NbWO$_{4}$ (space group Pm) was studied in LDA, where its electronic DOS in a window of about ±0.4 eV centered on the Fermi energy equals 0.410 states/eV per atom.
MoPt2Se4Te2 (space group C2/m) was studied in r²SCAN+rVV10 (remark: without LO-TO splitting), where its highest-frequency Γ mode without LO–TO splitting equals 210 cm-1.
Mn2P (space group P4/nmm) (on the lattice of Mn2As) was studied in LDA, where its computed VBM–CBM gap equals 0.0 eV. Experimentally, unstrained Mn2P (P-62m) has a band gap of 0 eV (a metal, no gap).
Within r2SCAN, CrB-type yttrium monosilicide (space group Cmcm) (uniaxial strain ε = +0.8% along [100]) is found to have a lowest zone-center optical phonon frequency (negative if imaginary) of 150.4 cm-1.
Within MS2, Zr$_{6}$NiGa$_{2}$ (space group P$\bar{6}$2m) (remark: doubtful: it includes the strain energy of another functional's geometry) is found to have a formation energy per atom of -0.5 eV atom⁻¹.
Within LAK, WGa2 (space group Cmcm) is found to have a computed VBM–CBM gap of 0.0 eV.
K2ThI2Br4 (space group C2/m) was studied in LDA (VWN), where its computed VBM–CBM gap equals 3.5 eV.
Within HSE06, InSc2Hf (space group P4/mmm) is found to have a lowest zone-center optical phonon frequency (negative if imaginary) of 97.91 cm-1.